Computed values

LAK run on NaBGeO4 (I-4) finished: electron effective mass m* = 0.49 m0
HSE12 run on TaS2H (R3m), atomically thin sheet, 4 ML (remark: doubtful) finished: valence band maximum below the vacuum level = 6.9 eV
HISS run on RuIrCu, slab model of the (101) surface, thickness of about 10 Å, with substitution of the outermost Cu by Ni finished: electron work function = 4.7 eV
mBEEF run on Pd3Ag2Al (C2/m) finished: density of states N(E) averaged over approximately EF ± 0.4 eV = 0.255 states/eV per atom
MS-PBEl run on LaScAgGa, slab model of the (110) surface, thickness of about 13 Å, with substitution of the outermost Ga by Sn finished: density of states N(E) averaged over approximately EF ± 0.2 eV = 0.877 states/eV per atom
DFT-r2SCAN run on MnFe3Co10 (Pm) finished: density of states N(E) averaged over approximately EF ± 0.4 eV = 0.727 states/eV per atom, spin polarization around the Fermi energy = -61.89 %, highest spin magnetic moment among all atomic sites = 3.432 Bohr magnetons
M05-2X run on Pb5SnS5Te (P3m1) finished: calculated maximum gap around the Fermi energy = 2.037 eV, calculated HOMO-LUMO gap = 2.037 eV
DFT-PBEsol run on Li4CaSb2 (R-3m) (remark: without LO-TO splitting) finished: ω_max(Γ) = 404 cm⁻¹
DFT-HSE06 run on In3Ga2As3Sb2 (I-4m2) finished: calculated maximum gap around the Fermi energy = 0.224 eV, calculated HOMO-LUMO gap = 0.224 eV
DFT-PBEsol run on Ti4Mo3 (R-3m), (10-11) surface, 11.3 Å film finished: density of states N(E) averaged over approximately EF ± 0.2 eV = 1.540 states/eV per atom
DFT-r2SCAN run on K2VBr6 (C2/m), (001) facet, 5.9 Å thick film finished: electron affinity (EA) = 5.7 eV
HSE03 run on ZrTi4Ir (C2/m), (100) facet, 4.0 Å thick film finished: density of states N(E) averaged over approximately EF ± 0.2 eV = 1.194 states/eV per atom
DFT (LDA) run on Ag2CrGaF8 (Cmmm), (010) surface, 3.8 Å film finished: valence band maximum below the vacuum level = 6.4 eV
rev-vdW-DF2 run on Bi4As4Se8TeS3 (Pm) (remark: doubtful: the gap is so narrow that the bands may be inverted) finished: electron effective mass m* = 0.13 m0
DFT-HSE06 run on CrPd14Ga (P4/mmm), neutral Cr-on-Pd antisite (site 2 of 5), 32-atom cell, from the pure elements (remark: doubtful: it includes the strain energy of another functional's geometry) finished: defect formation energy = -0.7 eV
DFT-r2SCAN run on Sc2IrCo (Fm-3m), (110) facet, 6.7 Å thick film finished: electron work function = 4.1 eV
PET-OMAD-S (machine-learned potential) run on IrPd3Ge2Si2 (Pm) finished: ΔEf = -0.6 eV per atom
DFT-PBEsol run on RbHgSbSe3 (P2_1/c), (001) facet, 12.6 Å thick film finished: electron affinity (EA) = 3.0 eV
r2SCAN+SOC run on Pt2B (Pnnm), (010) surface, 8.4 Å film (remark: doubtful) finished: density of states N(E) averaged over approximately EF ± 0.2 eV = 0.309 states/eV per atom
vdW-DF2 run on Ag3Te (C2/m) finished: density of states N(E) averaged over approximately EF ± 0.4 eV = 0.228 states/eV per atom
r2SCAN+rVV10 run on Ti4RuFe3 (P4/mmm), (110) surface, 4.2 Å film finished: γ_surf = 3.0 J m-2
DD-RSH-CAM run on PbSnO3 (R-3c) finished: calculated maximum gap around the Fermi energy = 3.632 eV, calculated HOMO-LUMO gap = 3.632 eV; vs expt.: PbSnO3 (Fd-3m): band gap = 2.8 eV (powder, UV-vis diffuse reflectance)
HISS run on LiGaMn2O6 (R3) finished: elastic constant C13 = 132.4 GPa, elastic constant C33 = 368.5 GPa, elastic constant C44 = 144.9 GPa, highest spin magnetic moment among all atomic sites = 2.783 Bohr magnetons, Voigt-Reuss-Hill Poisson ratio ν_VRH = 0.242
DFT (LDA) run on barite (BaSO4), (001) facet, 3.6 Å thick film finished: calculated bandgap = 4.7 eV
DFT-PBEsol run on MgY2ScC (P4/mmm), cadmium-on-scandium substitution (Cd_Sc), 1 out of 6 finished: ΔE_sub = 0.9 eV
DFT-r2SCAN run on CsCl-type RhIn, lead-on-rhodium substitution (Pb_Rh), 1 out of 16 finished: ΔE_sub = 3.6 eV
PBEsol+SOC run on CaMnRhP2 (I-4m2), (100) facet, 3.9 Å thick film finished: γ_surf = 1.6 J m-2
evGW@r2SCAN run on MgTe (F-43m) finished: calculated maximum gap around the Fermi energy = 4.056 eV, calculated HOMO-LUMO gap = 4.056 eV; vs expt.: band gap = 3.6 eV
DFT-PBEsol run on Ti3TaC2 (R-3m), neutral titanium vacancy (V_Ti), simulation box of 24 atoms finished: density of states N(E) averaged over approximately EF ± 0.4 eV = 0.596 states/eV per atom
DFT-HSE06 run on TiRuRhZn, slab model of the (110) surface, with a thickness of about 8 Å finished: electron work function = 4.4 eV
DFT-PBEsol run on Cd3ZnS3Te (R3m) finished: electron effective mass m* = 0.10 m0
r2SCAN+D3(BJ)-ATM run on BaAlBO3F2 (P-62c), mercury-on-aluminum substitution (Hg_Al), 1 out of 6 finished: total magnetization of the cell = 1 Bohr magnetons, highest spin magnetic moment among all atomic sites = 0.151 Bohr magnetons